Calculated properties

Formula, Symmetry, System, Method, Remark, Volume [Å³/atom], expt.
ZrTi2SnTe8, P2, -, rev-vdW-DF2, -, 29, -
cubic MnZn₃Pt₁₂, "Im3̄m, no. 229", -, r²SCAN, -, 15, -
monoclinic Mn₃Pt₇, "C2/m, no. 12", "AFM, alternating (010) planes", r²SCAN, -, 15, -
orthorhombic Pt₂Ni₃AgAl₆, "Amm2, no. 38", -, PET-OMat-S (machine-learned potential), -, 14, -
AgC5N6H3, P21/c, -1.2% uniaxial strain along [001], LDA, -, 10, "unstrained AgC5N6H3 (P21/c): volume = 10.72 Å³/atom (273 K, diffraction)"
monoclinic Se₂O, "C2, no. 5", -, HSE06+D3, doubtful: it relaxed to a cell whose proportions differ from the given one's by over 8%, 22, -
trigonal Ga₂Al₂NP₃, "P3m1, no. 156", -, MACE-MPA-0 (machine-learned potential), -, 18, -
rhombohedral Mg₂Pb₃SSe₄, "R3m, no. 160", -, HSE06, -, 33, -
orthorhombic Ti₃NbSiC₂, "Cmcm, no. 63", -, r2SCAN+SOC, -, 13, -
tetragonal In₂Ga₃As₄Sb, "I4̄m2, no. 119", uniaxial [100] strain of -1%, PET-OMAD-S (machine-learned potential), -, 26, -
CeCo3B2, P6/mmm, -, GAM, -, 11, volume = 11.23 Å³/atom (diffraction)
monoclinic Bi₃SbSe₂Te₄, "Pm, no. 6", "(010) biaxial strain, ε = +2%", rev-vdW-DF2, -, 33, -
rhombohedral Ga₂B₅N₆P, "R3m, no. 160", -, MACE-MPA-0 (machine-learned potential), -, 8, -
triclinic C₄H₅N₃O₂, "P1, no. 1", at 6 GPa, rVV10, -, 8, "C4H5N3O2 (P1) at ambient pressure: volume = 9.69 Å³/atom (105 K, diffraction)"
tetragonal Ag₂FeCuP₂O₈, "P4̄, no. 81", -, HSE06, doubtful: it relaxed to a cell whose proportions differ from the given one's by over 8%, 14, -
GdCoIn5, P4/mmm, -, r²SCAN, -, 22, -
monoclinic C₃H₉Br₂IS, "C2/c, no. 15", at 2 GPa, r2SCAN+SOC, -, 13, "C3H9Br2IS (C2/c) at ambient pressure: volume = 15.46 Å³/atom (293 K, diffraction)"
trigonal Hg₂Cd₂SeTe₃, "P3m1, no. 156", -, r2SCAN-L, -, 35, -
cubic Rh₇Al, "Fm3̄m, no. 225", "(001) biaxial strain, ε = -1.5%", PET-MAD-S 1.6 (machine-learned potential), -, 13, -
tetragonal HfRh₄Ag₂Si, "P4/mmm, no. 123", -, HSE06, -, 15, -
tetragonal MgHg₂S₂Se, "I4mm, no. 107", -, r²SCAN, -, 21, -
trigonal In₃AlP₂Sb₂, "P3m1, no. 156", "(101̄0) biaxial strain, ε = +1%", LAK, -, 31, -
tetragonal Th₂FeSnN₂As₂, "P4̄m2, no. 115", -, MACE-MPA-0 (machine-learned potential), -, 19, -
rhombohedral Zn₃Al₂Se₆, "R3, no. 146", -, HSE06, -, 24, -